Calculated properties

Q: What does PBE0@PBE give for Si2GeO6 in C222 (-1% uniaxial strain along [100])?
A: The calculated band-gap energy is 7.32 eV.

Task: estimate the GGA-PBE result for zincblende SiGe in No. 216.
Answer: density 3.785 g/cc, mean nearest-neighbour distance 2.430 Å, unit cell dimension a 5.612 Å and average of the 4 shortest interatomic distances from the Si site 2.430 Å

Task: estimate the PET-OMat-S (machine-learned potential) result for orthorhombic IrNiGe₂ in No. 31 ((001) biaxial strain, ε = +1%).
Answer: volume 15.1 Å³/atom

Task: estimate the PBE+U result for orthorhombic Eu₇TaSi₄ in No. 31.
Answer: volume 28.8 Å³/atom

Q: What does PET-OMat-S (machine-learned potential) give for tetragonal Ca₂TiMnO₆ in No. 123 (remark: not the ground state; without LO-TO splitting)?
A: The highest Γ-point phonon frequency is 722 cm⁻¹.

Q: What does GGA-PBE give for orthorhombic W₂SeO₉ in No. 65 (in the unit cell of W₂MoO₉) (remark: doubtful)?
A: The DOS near E_F (about ±0.4 eV) is 0.312 states/eV per atom.

Task: estimate the CHGNet 0.3.0 (machine-learned potential) result for MgBe2N2 in P-3m1.
Answer: volume 7.7 Å³/atom
As measured, MgBe2N2 (P-3m1) has a volume of 7.70 Å³/atom (diffraction).

Task: estimate the GGA-PBEsol result for HfZrTi2Si4 in Pmmm.
Answer: unit cell dimension a 3.743 Å, b lattice parameter 4.433 Å, length of lattice vector c 7.600 Å, density 6.292 g/cc and mean nearest-neighbour distance 2.631 Å

Task: estimate the Stillinger-Weber (force field) result for monoclinic Zn₄Se₂STe in No. 6 ((010) biaxial strain, ε = -1.5%).
Answer: volume 23.2 Å³/atom

Q: What does rigid-ion Morse (force field) give for monoclinic Zr₃SiO₈ in No. 10?
A: The volume is 11.7 Å³/atom.

Task: estimate the MACE-MPA-0 (machine-learned potential) result for orthorhombic HfNiSi₂ in No. 31 (+1.5% axial strain in the [100] direction).
Answer: volume 14.1 Å³/atom

Q: What does GGA-PBE give for SiC in P63/mmc?
A: The volume is 8.5 Å³/atom.
In the lab, SiC (24-layer polytype, R3m) shows a volume of 10.37 Å³/atom (diffraction).

Task: estimate the GGA-PBEsol result for trigonal HfZr₂O₆ in No. 164.
Answer: direction-averaged hole mass m_h (harmonic mean) 0.703 mₑ

Task: estimate the GGA-PBEsol result for monoclinic MgNiTe₄ in No. 14.
Answer: E_f -0.33 eV atom⁻¹

Q: What does MACE-MPA-0 (machine-learned potential) give for hexagonal CoAg₃ in No. 187?
A: The bulk modulus B is 100 GPa.

Q: What does r²SCAN give for orthorhombic ZrTi₂VSi₄ in No. 47?
A: The volume is 14.9 Å³/atom.

Task: estimate the GGA-PBEsol result for BaPbZr2O6 in Amm2.
Answer: maximum first-shell Zr–neighbour separation r_max 2.155 Å

Q: What does MACE-MPA-0 (machine-learned potential) give for orthorhombic Co₄HfTaGe₄ in No. 65 (remark: without LO-TO splitting)?
A: The highest Γ-point phonon frequency is 341 cm⁻¹.

Task: estimate the DFT-LDA result for a sheet of GeBi2S4 (remark: doubtful).
Answer: WF 6.18 eV

Task: estimate the GGA-PBEsol result for cubic YLu₃Ni₄Sb₄ in No. 215 (under an applied pressure of 12 GPa).
Answer: volume 18.1 Å³/atom

Q: What does GGA-PBE give for a 2D sheet of Cd₂AsI (in the unit cell of Cd₂AsBr) (remark: doubtful)?
A: The electron affinity is 4.04 eV.

Q: What does revPBE+D3(BJ) give for carobbiite (potassium fluoride) (+2% axial strain in the [001] direction) (remark: doubtful)?
A: The direction-averaged hole mass m_h (harmonic mean) is 2.946 mₑ.

Q: What does GGA-PBE give for hexagonal Ti₆ZnSn in No. 187?
A: The E_f is -0.22 eV atom⁻¹.

Task: estimate the GGA-PBEsol result for wurtzite indium phosphide in No. 186 (remark: without LO-TO splitting).
Answer: highest Γ-point phonon frequency 327 cm⁻¹
As measured, InP (zinc blende (B3), F-43m) has a highest zone-centre phonon of 306.9 cm⁻¹ (confocal micro-Raman).